HSEsol gives a (010) slab of O4 Ti1 V1 [Imm2, No. 44] (3.8 Å thick film) (remark: doubtful) a largest local magnetic moment (spin contribution) of 0.763 Bohr magnetons.

LDA predicts that Li2AgVS3Se [Cm] has an excess enthalpy over a mechanical mixture of R3m Ag3VS3Se and R3m Li3VS3Se of -13.07 meV atom⁻¹.

PET-OMAD-S (machine-learned potential) gives the point defect Cu_Si in barium silicide [P6/mmm, No. 191] (1 out of 24) a substitution energy E_sub of -0.70 eV.

HSE predicts that Ag2 Mg1 Se4 Te1 [Imma, No. 74] has a D(E) averaged from about 0.4 eV below to about 0.4 eV above E_F of 0.142 states/eV per atom.

LDA gives Al1 Ga2 P3 Si3 [Cm, No. 8] a hole effective mass (harmonic mean over directions) of 0.273 m_0.

r2SCAN+SOC predicts that the point defect Ti_Mo⁰ (next to 8 Mo) in Mo5 Ta2 Ti1 [I4/mmm, No. 139] (32-atom supercell, referenced to the pure elements) has a ΔE_f of 0.14 eV.

r²SCAN gives the (010) surface of LaAu3Ge [Cm] (9.7 Å film) (remark: doubtful: it includes the strain energy of another functional's geometry) a surface energy γ of 0.98 J/m^2.

r²SCAN gives a neutral B vacancy in TaRu3B [Pm-3m] (35-atom cell, from the pure elements) a ΔE_f of -0.09 eV.

HSE12s predicts that α-Cu3V2O8 [P-1] has a calculated largest energy gap near the Fermi level of 3.879 eV, a calculated energy of the lowest unoccupied state relative to the highest occupied state of 3.879 eV and a largest local magnetic moment (spin contribution) of 0.830 Bohr magnetons. When it is measured, the band gap is 2.18 eV (powder, diffuse reflectance).

vdW-DF2 predicts that Cu substituting for Pd (site 4 of 4) in YTi2Pd9 [P4/mmm] (1 in 18) (remark: doubtful: it includes the strain energy of another functional's geometry) has a substitution energy E_sub of 0.68 eV.

GGA-PBEsol gives Ta2W3Mo2 [C2/m] a D(E) averaged from about 0.4 eV below to about 0.4 eV above E_F of 0.538 states/eV per atom.

PBEsol+DMFT gives Ni4Bi2Sb2As3P [P1] a maximum long-time d-shell magnetic moment in the paramagnetic phase of 0.036 Bohr magnetons, a highest instantaneous on-site magnetic moment of the d electrons of 1.015 Bohr magnetons and a mass enhancement factor of 1.100.